- nickel dicyanamide in P42/mnm: r2SCAN+rVV10 maximum local spin moment 1.678 μB; vs experimental value: NiC4N6 (Pnnm): ordered moment = 2.21 μB (for Ni, neutron powder diffraction)
- ScHfCoZn in P4mm: rev-vdW-DF2 (remark: doubtful) maximum local spin moment 0.338 μB
- chalcopyrite AgInSe2 in I-42d, As substituting for Se, 1 in 20: HISS maximum local spin moment 0.389 μB
- MnPd2O6 in P-31m: HSE06 maximum local spin moment 2.681 μB
- HfFeIrGa in F-43m, (110)-oriented surface, 4.3 Å film: HSE03 maximum local spin moment 2.788 μB
- copper(I) tetrabromoaluminate in P-42c, Zn dopant on an Al site, 1 in 4: LDA maximum local spin moment 0.165 μB
- perovskite potassium nickel trifluoride in Pm-3m: PBEsol maximum local spin moment 1.500 μB; vs experimental value: ordered moment = 2.2 μB (perovskite, for Ni)
- ZnB2CrO6 in R-3: r2SCAN maximum local spin moment 1.891 μB
- FeZrBr6 in C2/m, S dopant on a Br site (site 2 of 2), 1 in 24: HSE06 (remark: doubtful: the run may have ended in a false, metastable or unconverged electronic or spin state) maximum local spin moment 3.641 μB
- SrCuMnTe3 in P21/m, (010)-oriented surface, 6.2 Å film: HSE06 maximum local spin moment 4.490 μB
- Cs2VF4 in I4/mmm, (100)-oriented surface, 10.6 Å film: PBEsol (remark: not the ground state) maximum local spin moment 2.331 μB
- ordered In0.75Ga0.25Te0.375Se0.625 in P3m1, neutral In vacancy (site 3 of 6), 48-atom cell: HSE06+D3(BJ) maximum local spin moment 0.094 μB
- Zr2CoS4 in Cm, (010)-oriented surface, 7.2 Å film: r2SCAN maximum local spin moment 1.889 μB
- Rb2AgFeF6 in Fm-3m, Hg dopant on an Ag site, 1 in 4: mBEEF (remark: not the ground state) maximum local spin moment 4.243 μB
- CsMnBiCl6 in P312, (11-20)-oriented surface, 6.8 Å film: PBEsol maximum local spin moment 4.222 μB
- LiMnF4 in P21/c, (010)-oriented surface, 7.0 Å film: LDA+U maximum local spin moment 3.750 μB
- GdCuOSe in P4/nmm: r2SCAN maximum local spin moment 6.912 μB
- Mn2NiO8 in P-3, sheet, 1 layer: HSE06 maximum local spin moment 1.634 μB
- magnesium hexafluorostannate in R-3, Bi dopant on a Sn site, 1 in 4: HLE16 (remark: doubtful: differences from other cells or methods may come from unequal k-meshes, smearings or other settings) maximum local spin moment 0.264 μB
- NaLiMnS2 in P1: PBEsol+U maximum local spin moment 4.467 μB
- CaPuO4 in R-3m: OFR2 maximum local spin moment 2.372 μB
- Rb2RhF6 in P-3m1: HSE06 maximum local spin moment 0.699 μB
- cesium plutonyl chloride in C2/m, (001)-oriented surface, 11.8 Å film: vdW-DF2 maximum local spin moment 2.181 μB
- pseudobrookite-type aluminum titanate, Sn dopant on an Al site, 1 in 12: r2SCAN-L maximum local spin moment 0.290 μB
- MgVO3 in Cmcm: HSE06 maximum local spin moment 0.713 μB
- TiFeNiAl in F-43m, neutral Ni vacancy, 32-atom cell: r2SCAN (remark: doubtful: the cell, or its vacuum, may be too small for this result) maximum local spin moment 1.429 μB
- Na2TaVSe4 in P-6m2, I dopant on a Se site (3-fold site), 1 in 16: mTASK maximum local spin moment 2.481 μB
- LaMoO4 in C2/c, (010) surface, 11.4 Å film: r2SCAN maximum local spin moment 1.149 μB
- CrMnCoSi in F-43m, neutral Cr-on-Co antisite, 32-atom cell: r2SCAN (remark: doubtful: the run may have ended in a false, metastable or unconverged electronic or spin state) maximum local spin moment 3.436 μB
- CuSiO3 in Pmma: rVV10 (remark: not the ground state) maximum local spin moment 0.665 μB
- SrMnF6 in R-3m, (11-20)-oriented surface, 3.6 Å film: HSE06 maximum local spin moment 2.667 μB
- Gadox (gadolinium oxysulfide), (10-11)-oriented surface, 5.9 Å film: PBEsol+SOC maximum local spin moment 6.734 μB, maximum absolute site-resolved orbital moment m_orb 0.027 μB